Calculated properties

compound & symmetry & system & method & remark & result & measured \\
\hline
Zn$_7$InS$_8$ & P3m1 & middle one of the dopant pairs & GGA-PBEsol & - & lattice constant a 7.677 Å; lattice constant c 12.73 Å; shortest distance between the two In atoms 5.432 Å & - \\
GaAl$_6$As$_7$ & Cm & - & GGA-PBE & - & lattice constant a 7.029 Å; lattice constant b 4.058 Å; lattice constant c 23.27 Å & - \\
Sr2NCl & R-3m & - & GGA-PBE & - & lattice constant a 3.913 Å; lattice constant c 21.33 Å & a = 3.889, c = 20.898 Å (powder diffraction) \\
wurtzite SiGe & P63mc & P substituting for Ge, 1 in 24 & GGA-PBE & - & lattice constant a 3.948 Å; lattice constant c 6.455 Å; mean distance from the doped site to its 4 nearest neighbours 2.365 Å; change in volume per atom -0.553 % & - \\
InS & - & sheet & GGA-PBEsol & - & lattice constant a 3.880 Å; lattice constant b 5.804 Å; mean distance to the nearest neighbour 2.521 Å; height between the outermost atoms 3.113 Å; mean distance from S to its 3 nearest neighbours 2.538 Å & - \\
NaSnSb & P6$_3$mc & - & r²SCAN & - & lattice constant a 4.323 Å; lattice constant c 11.79 Å & - \\
TiAl & P-6m2 & Pb substituting for Al, 1 in 18 & r²SCAN & - & lattice constant a 2.893 Å; lattice constant c 4.630 Å; mean distance from the doped site to its 12 nearest neighbours 2.948 Å; change in volume per atom 1.714 % & - \\
NiCu & - & (11-20) film, about 7 Å thick ({110} on the underlying cubic axes) & GGA-PBEsol & - & lattice constant a 4.282 Å; lattice constant b 4.313 Å; mean distance to the nearest neighbour 2.394 Å; height between the outermost atoms 6.136 Å & - \\
Ge$_3$Si & P3m1 & substitutional arsenic on the silicon site (site 3 of 3), 1/9 substitution & GGA-PBE & - & lattice constant a 4.019 Å; lattice constant c 19.89 Å; mean distance from the doped site to its 4 nearest neighbours 2.550 Å; change in volume per atom 1.001 % & - \\
HfZr$_3$O$_8$ & Pmm2 & substitutional fluorine on the oxygen site (site 1 of 6), x_F = 3.12% & GGA-PBE & - & lattice constant a 3.619 Å; lattice constant b 7.279 Å; lattice constant c 5.255 Å; mean distance from the doped site to its 2 nearest neighbours 2.206 Å; change in volume per atom 0.263 % & - \\
In$_3$Ga$_3$PAs$_5$ & Pmm2 & substitutional cadmium on the indium site (next to 2 As and 2 P), 1/6 substitution & r²SCAN & - & lattice constant a 4.120 Å; lattice constant b 12.24 Å; lattice constant c 5.943 Å; mean distance from the doped site to its 4 nearest neighbours 2.584 Å; change in volume per atom -0.125 % & - \\
CsRbSiAs$_2$ & Ima2 & substitutional tin on the arsenic site (8-fold site), 1/12 substitution & GGA-PBEsol & - & lattice constant a 6.453 Å; lattice constant b 14.20 Å; lattice constant c 7.456 Å; mean distance from the doped site to its 2 nearest neighbours 2.612 Å; change in volume per atom 2.378 % & - \\
TaCoSb & F-43m & - & GGA-PBE & - & lattice constant a 5.967 Å & - \\
WMoSeTe$_3$ & P3m1 & substitutional bismuth on the tellurium site (site 1 of 3), 1/12 substitution & rev-vdW-DF2 & - & lattice constant a 3.471 Å; lattice constant c 13.86 Å; mean distance from the doped site to its 3 nearest neighbours 2.877 Å; change in volume per atom 0.026 % & - \\
Ge$_4$H & - & two-dimensional crystal & GGA-PBE & - & lattice constant a 4.067 Å; height between the outermost atoms 13.82 Å & - \\
MgZn$_2$O$_3$ & P31m & - & GGA-PBEsol & - & lattice constant a 5.633 Å; lattice constant c 5.178 Å; density 4.739 g/cm³; mean distance to the nearest neighbour 1.972 Å; mean distance from Mg to its 4 nearest neighbours 1.969 Å & - \\
magnesium silver antimonide (MgAgSb) & I$\bar{4}$m2 & (001) biaxial strain, ε$_∥$ = +1.2% & GGA-PBEsol & - & lattice constant a 4.631 Å; lattice constant c 6.366 Å & - \\
21R-SiC & R3m & B substituting for C (site 5 of 7), 14.3% B & GGA-PBE & - & lattice constant a 3.103 Å; lattice constant c 54.39 Å; mean distance from the doped site to its 4 nearest neighbours 2.016 Å; change in volume per atom 2.901 % & - \\
GeSi$_2$ & P$\bar{3}$m1 & substitutional arsenic on the silicon site (next to 1 Ge and 3 Si), -1.2% biaxial strain in the (0001) plane (cubic {111}), 1 in 36 substituted & GGA-PBEsol & - & lattice constant a 3.854 Å; lattice constant c 9.614 Å; mean distance from the doped site to its 4 nearest neighbours 2.449 Å; change in volume per atom 0.310 % & - \\
WMoSTe$_3$ & P3m1 & substitutional vanadium on the molybdenum site, 1/4 substitution & rev-vdW-DF2 & - & lattice constant a 3.452 Å; lattice constant c 13.51 Å; mean distance from the doped site to its 6 nearest neighbours 2.552 Å; change in volume per atom -0.169 % & - \\
tr6-calcium disilicide & - & - & r²SCAN & - & lattice constant a 3.870 Å; lattice constant c 30.33 Å & a = 3.856, c = 30.643 Å (6R polytype, hexagonal setting, powder X-ray diffraction with LaB6 standard) \\
Cd$_2$SSe & P3m1 & substitutional antimony on the selenium site (site 1 of 3), 1/9 substitution & r²SCAN & - & lattice constant a 4.249 Å; lattice constant c 21.06 Å; mean distance from the doped site to its 4 nearest neighbours 2.748 Å; change in volume per atom 1.120 % & - \\
BaAl2P2 & P63/mmc & As substituting for P, 1 in 12 & GGA-PBE & - & lattice constant a 3.985 Å; lattice constant c 17.92 Å; mean distance from the doped site to its 3 nearest neighbours 2.561 Å; change in volume per atom 0.775 % & - \\
sodium ferrite (NaFeO$_2$) & C2/m & substitutional nickel on the iron site, 1/8 substitution & GGA-PBE & - & lattice constant a 5.406 Å; lattice constant b 2.985 Å; lattice constant c 5.679 Å; mean distance from the doped site to its 6 nearest neighbours 2.100 Å; change in volume per atom -0.913 % & - \\
CdHg4Te5 & C2 & - & r²SCAN & - & lattice constant a 6.574 Å; lattice constant b 32.79 Å; lattice constant c 10.40 Å & - \\
AuGaAl & R$\bar{3}$m & substitutional silver on the gold site, 1/8 substitution & GGA-PBEsol & - & lattice constant a 4.270 Å; lattice constant c 20.92 Å; mean distance from the doped site to its 8 nearest neighbours 2.615 Å; change in volume per atom 0.019 % & - \\
Cu$_2$Te$_4$BrCl & - & two-dimensional crystal & GGA-PBE & doubtful & lattice constant a 5.262 Å & - \\
Ga$_4$AlPAs$_4$ & Cm & - & GGA-PBEsol & - & lattice constant a 13.17 Å; lattice constant b 3.973 Å; lattice constant c 9.730 Å; density 4.770 g/cm³; mean distance to the nearest neighbour 2.414 Å; β of the conventional cell 119.5 ° & - \\
YSc$_2$InN$_4$ & P2/m & substitutional oxygen on the nitrogen site (next to 1 In, 3 Sc and 2 Y), x_O = 6.25% & r²SCAN & - & lattice constant a 5.672 Å; lattice constant b 3.287 Å; lattice constant c 5.732 Å; mean distance from the doped site to its 6 nearest neighbours 2.373 Å; change in volume per atom -0.213 % & - \\
CoCuAl$_2$ & Cmmm & substitutional gold on the copper site (next to 6 Al and 4 Co), 1/9 substitution & DFT-LDA & - & lattice constant a 4.950 Å; lattice constant b 8.451 Å; lattice constant c 7.960 Å; mean distance from the doped site to its 10 nearest neighbours 2.512 Å; change in volume per atom 1.679 % & - \\
FeB-type titanium monoboride & - & - & r²SCAN & - & lattice constant a 6.102 Å; lattice constant b 3.048 Å; lattice constant c 4.557 Å & a = 6.14, c = 4.57 Å (polycrystal, Debye-Scherrer X-ray powder diffraction, on the paper's own axes) \\
Ba2SnTiO6 & P4mm & - & GGA-PBE & - & lattice constant a 5.782 Å; lattice constant c 4.215 Å; density 6.330 g/cm³; mean distance to the nearest neighbour 2.158 Å; mean distance from Ba to its 12 nearest neighbours 2.923 Å & - \\